DFT results

Crystal, Symmetry, System, Theory, Remark, Result, expt.
trigonal Al3P2As, P3m1, -, DFT-PBEsol, -, mean electron effective mass 0.32 m_e, -
orthorhombic ordered Mg0.5Zn0.5O, Pmc2_1, -, PBE+D3(BJ), -, volume 12 Å³/atom, -
trigonal AlGa2As3(11-20) surface, P3m1, 8.1 Å thick film, SevenNet-l3i5 (machine-learned potential), -, surface energy 0.6 J/m2, -
hexagonal boron nitride (BN), P-6m2, "2D sheet, 5 ML", PBE0@PBE, -, electron affinity 0.5 eV, "BN (cubic, F-43m): electron affinity -0.3 eV"
wurtzite AlAs, P63mc, -, DFT-PBE, -, calculated widest gap near the Fermi level 1.846 eV; calculated gap between filled and empty levels 1.846 eV, AlAs (F-43m): band gap 2.16 eV
rhombohedral NbHfCN(11-20) surface, R3m, 9.6 Å thick film, DFT-PBE, -, surface energy 2.7 J/m2, -
Al3BP4, P-43m, -, DFT-r2SCAN, -, calculated band gap 1.3 eV, -
cubic ruthenium (Ru), Fm-3m, "(001) face, 16.9 Å thick film", DFT-PBE, -, work function 4.9 eV, Ru (P63/mmc): work function 5.52 eV ((001) face)
MnP-type nickel monosilicide(100) surface, -, 5.1 Å thick film, DFT-PBEsol, -, surface energy 2.4 J/m2, -
anatase-type ZrO2, I41/amd, "(110) surface, 7.0 Å film", DFT-PBEsol, -, electron affinity 2.5 eV, ZrO2 (phase not stated): electron affinity 2.5 eV
orthorhombic SnSi2O6, C222, -, MACE-MPA-0+D3(BJ) (machine-learned potential), -, formation energy -2.5 eV/atom, -
tetragonal RuNi2CoSi8, P4/mmm, -, PET-OMat-S (machine-learned potential), -, formation energy -0.4 eV/atom, -
trigonal Ga4TeSe2S, P3m1, "neutral Ga(Se) center (site 1 of 2), 32-atom cell, μi = μi(pure element)", PBE+D3(BJ), doubtful, formation energy 2.8 eV, -
orthorhombic NbTaO5, Pmc2_1, -, MACE-MPA-0 (machine-learned potential), -, energy of mixing from Ta2O5 and Nb2O5 in the Pbam structure 0.259 meV/atom, -
silica (SiO2), -, "(001) surface slab, ca. 9 Å thick, outermost oxygen exchanged for tellurium", PBE+D3, -, electron affinity 4.0 eV, -
monoclinic ordered In0.25Ga0.75N, Pc, "C(N) center (site 4 of 4), 6.25% C substitution", DFT-PBE, -, lattice constant a 6.353 Å; lattice constant b 5.741 Å; lattice constant c 6.319 Å; mean distance from the doped site to its 4 nearest neighbours 2.039 Å; change in volume per atom 0.645 %, -
tetragonal ordered CdSe0.5S0.5, P-4m2, "neutral Va(Cd) center (next to 4 Se), 24-atom cell, μi = μi(pure element)", DFT-PBEsol, doubtful, formation energy 3.3 eV, -
trigonal HfTi2CN2, P3m1, "Nb(Hf) center, 1 out of 4", DFT-PBEsol, -, density of states within about 0.4 eV of the Fermi level 0.364 states/eV per atom, -
rhombohedral CaMgO2, R-3m, -, DFT-PBEsol, -, calculated widest gap near the Fermi level 4.371 eV; calculated gap between filled and empty levels 4.371 eV, -
GaAlO3, R-3, -, HSE06@PBE, -, calculated band gap 5.5 eV, "GaAlO3 (alloy, R-3c): band gap 6.45 eV (film, XPS energy-loss onset)"
NaLiTaNbS6, R3, -, optB88-vdW, -, volume 21 Å³/atom, -
monoclinic ordered Cd0.5Zn0.5O(010) surface, Cm, 8.5 Å thick film, DFT-HSE06, -, electron affinity 4.6 eV, -
InGaAl2P4, R3m, -, PET-OMAD-S (machine-learned potential), -, elastic constant C44 32.72 GPa, -
zincblende Si0.5Ge0.5, -, "B(Si) center, 1 out of 16", DFT-r2SCAN, -, lattice constant a 5.496 Å; mean distance from the doped site to its 4 nearest neighbours 2.133 Å; change in volume per atom -2.580 %, -
monoclinic Bi4YLaLi6, P2/m, "Se(Bi) center (next to 2 La, 7 Li and 1 Y), 1 out of 8", rSCAN, -, calculated widest gap near the Fermi level 0.200 eV; calculated gap between filled and empty levels 0.000 eV, -
4H-tin disulfide, -, "2D sheet, 1-layer slab", PBE+D3, -, electron affinity 5.6 eV, "SnS2 (P-3m1): electron affinity 4.16 eV (single crystal, 300 K, slight surface contamination, possible band bending, XPS and IPES)"
cubic germanium nitride (Ge3N4), I-43d, -, DFT-PBE, -, calculated widest gap near the Fermi level 1.357 eV; calculated gap between filled and empty levels 1.357 eV, -
monoclinic Ni2Co2SiGe, Pm, "Pt(Ni) center (next to 5 Co, 2 Ge, 3 Ni and 3 Si), 25% Pt substitution", DFT-PBE, -, lattice constant a 5.238 Å; lattice constant b 3.784 Å; lattice constant c 7.182 Å; mean distance from the doped site to its 13 nearest neighbours 2.658 Å; change in volume per atom 4.652 %, -
monoclinic CrPAs, C2/m, -, DFT-r2SCAN, doubtful: it includes the strain energy of another functional's geometry, formation energy -0.2 eV/atom, -
CaZn3Se4, Amm2, "(010) surface, 15.2 Å film", PET-OMAD-S (machine-learned potential), -, surface energy 0.9 J/m2, -
hexagonal Sn2KAsBr2(11-20) surface, P-6m2, 4.2 Å thick film, DFT-HSE06, -, calculated band gap 1.8 eV, -
Si, I41/amd, "neutral Si interstitial, under +1% of biaxial strain in the (001) plane, 32-atom cell", DFT-PBE, -, largest shift of a host atom 0.109 Å, -